Within HSE06, chalcopyrite As2MgSi is found to have a formation enthalpy of -0.39 eV/atom.
Al2As2Cs2O7 (#44) was studied in HSE06, where its calculated bandgap energy equals 4.85 eV.
FNTh (#166) was studied in HSE06, where its calculated direct gap E_g^dir equals 3.40 eV. Experimentally, it has a band gap of 3.0 eV (approximate experimental value).
PaTiU (#194) was studied in PBE, where its net magnetization equals 0.00 μB/atom.
Within HSE06, chalcopyrite As2BeGe is found to have a formation enthalpy of -0.25 eV/atom.
Within r2SCAN, Cs2ZnSiTe4 (I-42m) is found to have a formation enthalpy of -0.76 eV/atom.
Within r2SCAN, Lu2Fe2Ga11 (P4/mmm) is found to have a ρ of 8.16 g/cm³, a ΔE vs. competing phases of 109 meV/atom, a cohesive energy of 3.51 eV/atom and a DOS at the Fermi level of 0.44 per eV per atom.
Within r2SCAN+rVV10, BiCdSbO6 (P312) is found to have an average volume per atom of 13.3 A^3/atom.
Within r2SCAN+U+V, MnCl2 (P-1) (element: Mn) is found to have a mean r2SCAN linear-response U of 4.37 eV and a r2SCAN linear-response inter-site V averaged over the ligands of 0.08 eV.
Al4BaCaO8 (#44) was studied in HSE06, where its formation enthalpy equals -3.18 eV/atom.
Within PBE, B6Sc2W (#166) is found to have a calculated bandgap energy of 0.00 eV.
I2Mg (#227) was studied in r2SCAN+rVV10, where its average volume per atom equals 34.2 A^3/atom. In experiments on I2Mg (P-3m1), the volume is 34.18 Å³/atom (150 K, diffraction).
H6KNaPd2 (#225) was studied in r2SCAN, where its ρ equals 4.69 g/cm³, its cohesive energy equals 2.66 eV/atom and its DOS at the Fermi level equals 0.133 per eV per atom.
CsPaSe3 (Pm-3m) was studied in PBEsol, fully quasi-harmonic, where its average linear CTE at room temperature from full quasi-harmonic PBEsol calculations equals 4.6 ppm/°C.
Co3F8 (#12) (element: Co) was studied in r2SCAN+U+V, where its mean r2SCAN linear-response U equals 5.89 eV and its r2SCAN linear-response inter-site V averaged over the ligands equals 0.80 eV.
Within HSE06, B2F8Pb (#12) is found to have an average volume per atom of 12.3 A^3/atom.
Within rev-vdW-DF2, Cu2I3Rb (#63) is found to have a net magnetization of 0.00 μB/atom.
KF3 (R-3m) was studied in HSE06, where its calculated direct gap E_g^dir equals 4.64 eV and its ρ equals 1.83 g/cm³.
CoMnN3P (#4) was studied in a test of r2SCAN+rVV10's magnetic order (no splitting calculated), where its average altermagnetic spin splitting (HSE06) equals 0.000 eV.
Nb3TaTi2 (#99) was studied in PBE, where its net magnetization equals 0.00 μB/atom.
Within r2SCAN, Li3CrH5 (P4/mbm) is found to have a formation enthalpy of -0.26 eV/atom.
Within r2SCAN+rVV10, MgSe3Si (#4) is found to have a formation enthalpy of -0.85 eV/atom.
Within r2SCAN, Co9Se8 (#1) is found to have a formation enthalpy of -0.18 eV/atom. In experiments on Co9Se8 (Fm-3m), the formation enthalpy is -617.6 kJ/mol (298.15 K, direct synthesis calorimetry).
BaO2Sr (#123) was studied in r2SCAN, where its net magnetization equals 0.00 μB/atom.
Within HSE06, BiCd2RbSe4 (#164) is found to have a calculated direct gap E_g^dir of 1.99 eV.
ScB (Pm-3m) was studied in r2SCAN, where its formation enthalpy equals -0.01 eV/atom.
Within PBEsol+DMFT at 600 K with a fixed double counting, paramagnetic, 3R-AgNiO2 (double counting: fixed, kelvin: 600) is found to have a DMFT gap in the paramagnetic phase of 0.0 eV, a mass renormalisation factor within DMFT of 3.3, a DMFT-calculated electronic heat capacity coefficient per f.u. of 32.2 mJ/(mol K²), a largest long-lived local moment along one axis in paramagnetic DMFT of 1.1 μ_B and a max. local √⟨m_z²⟩ (DMFT) of 1.54 μ_B.
Within r2SCAN+rVV10, BaBr4Cr (#140) is found to have a formation enthalpy of -1.71 eV/atom.
Within an optimally tuned hybrid (PBE-based), orpiment (As2S3) is found to have a tuned short-range exact-exchange mixing parameter of 23.6 % and a quadratic spread of the Wannier function used to tune the functional of 2.30 Å².
Within r2SCAN+U+rVV10, Li3Mo4O11V2 (#12) is found to have a formation enthalpy of -2.09 eV/atom.
Within r2SCAN, Co2In3Sc3Zn (#174) is found to have a ρ of 6.69 g/cm³, a ΔE vs. competing phases of 36 meV/atom, a cohesive energy of 3.73 eV/atom and a DOS at the Fermi level of 0.72 per eV per atom.
Within HSE06, HgITe (#14) is found to have a calculated direct gap E_g^dir of 1.01 eV.